Q: What does r²SCAN give for CaAg4Ga2 in P42/mnm, tetragonal?
A: The shear modulus is 26 GPa and the Young's modulus is 71 GPa.

Task: estimate the r²SCAN result for Ti4FeSb2 in I4/mcm.
Answer: shear modulus 63 GPa and Young's modulus 155 GPa

Task: estimate the GGA-PBEsol result for Sr2CdAs2 in Cmc21, orthorhombic.
Answer: shear modulus 26 GPa and Young's modulus 65 GPa

Task: estimate the r²SCAN result for Sc3Co8Sn in P3m1, trigonal.
Answer: shear modulus 24 GPa and Young's modulus 68 GPa

Q: What does r²SCAN give for Heusler Co2MnSb?
A: The shear modulus is 89 GPa and the Young's modulus is 231 GPa.

Task: estimate the r²SCAN result for Sc2ZrN3 in Immm.
Answer: shear modulus 176 GPa and Young's modulus 421 GPa

Task: estimate the r²SCAN result for CuRh2O4 in I41/amd, tetragonal.
Answer: shear modulus 48 GPa and Young's modulus 132 GPa

Q: What does r²SCAN give for Hf2Mo2C3 in C2/m, monoclinic?
A: The shear modulus is 131 GPa and the Young's modulus is 328 GPa.

Q: What does r²SCAN give for BiMoO4 in Cmcm?
A: The shear modulus is 66 GPa and the Young's modulus is 170 GPa.

Task: estimate the r²SCAN result for Y3CuO in Cmcm, orthorhombic (no spin).
Answer: shear modulus 41.3 GPa and Young's modulus 106 GPa

Q: What does r²SCAN give for germanous oxide (GeO) in P212121, orthorhombic?
A: The shear modulus is 19 GPa and the Young's modulus is 47 GPa.

Q: What does r²SCAN give for Ti3TaIn2C2 in P3m1, trigonal?
A: The shear modulus is 109 GPa and the Young's modulus is 263 GPa.

Task: estimate the r²SCAN result for Fe2AlB2 MAB phase.
Answer: shear modulus 157 GPa and Young's modulus 383 GPa
In experiments on it, the shear modulus is 107.7 GPa (298 K, mechanical resonance) and the Young's modulus is 264.5 GPa (298 K, mechanical resonance).

Q: What does r²SCAN give for Co8Ge in I4/mmm, tetragonal?
A: The shear modulus is 85 GPa and the Young's modulus is 223 GPa.

Q: What does r²SCAN+rVV10 give for Ag2PdP2O7 in C2/c, monoclinic?
A: The shear modulus is 16 GPa and the Young's modulus is 42 GPa.

Q: What does r²SCAN give for AlB2-type chromium diboride?
A: The shear modulus is 198 GPa and the Young's modulus is 461 GPa.
In the lab, it shows a shear modulus of 175 GPa (single crystal, 300 K, rectangular parallelepiped resonance) and a Young's modulus of 540 GPa.

Q: What does r²SCAN give for Ag8Se in I4/mmm, tetragonal?
A: The shear modulus is 24 GPa and the Young's modulus is 66 GPa.

Task: estimate the r²SCAN result for HfTa2N in P4/nmm, tetragonal.
Answer: shear modulus 84 GPa and Young's modulus 225 GPa

Task: estimate the r²SCAN+U result for BaSrNiWO6 in F-43m, cubic.
Answer: shear modulus 81 GPa and Young's modulus 205 GPa

Q: What does r²SCAN give for ThWB4 in Cmmm, orthorhombic?
A: The shear modulus is 200 GPa and the Young's modulus is 467 GPa.

Q: What does r²SCAN give for Heusler Co2TiAl in Fm-3m, cubic?
A: The shear modulus is 123 GPa and the Young's modulus is 299 GPa.

Task: estimate the r²SCAN result for Sm3FeAlS7 in P63.
Answer: shear modulus 31 GPa and Young's modulus 81 GPa

Q: What does r²SCAN give for potassium dititanate (K2Ti2O5) in C2/m, monoclinic?
A: The shear modulus is 33 GPa and the Young's modulus is 86 GPa.

Task: estimate the r²SCAN+rVV10 result for NaHoCl4 in P-1.
Answer: shear modulus 15 GPa and Young's modulus 37 GPa

Task: estimate the r²SCAN result for Hg2SnSe4 in I-4, tetragonal.
Answer: shear modulus 15 GPa and Young's modulus 38 GPa

Task: estimate the r²SCAN result for YBi3O6 in R-3, rhombohedral.
Answer: shear modulus 33 GPa and Young's modulus 82 GPa

Task: estimate the r²SCAN result for Fe7Al in Im-3m, cubic.
Answer: shear modulus 88 GPa and Young's modulus 225 GPa

Task: estimate the r²SCAN+rVV10 result for NaAcS2 in I41/amd, tetragonal.
Answer: shear modulus 25 GPa and Young's modulus 64 GPa

Q: What does r²SCAN give for CaB2C6 in Amm2, orthorhombic?
A: The shear modulus is 85 GPa and the Young's modulus is 212 GPa.

Q: What does GGA-PBEsol give for Fe3SnC in Pm-3m, cubic?
A: The shear modulus is 152 GPa and the Young's modulus is 379 GPa.

Q: What does r²SCAN give for cubic barium metastannate in Pm-3m, cubic (no spin)?
A: The shear modulus is 103 GPa and the Young's modulus is 253 GPa.
Measurements on BaSnO3 (Pm-3m) find a shear modulus of 99.9 GPa (polycrystal, 95% dense, ultrasonic pulse-echo) and a Young's modulus of 244 GPa (ceramic, 298 K, 95% dense).

Q: What does r²SCAN give for Cr2Re in Fd-3m, cubic?
A: The shear modulus is 118 GPa and the Young's modulus is 316 GPa.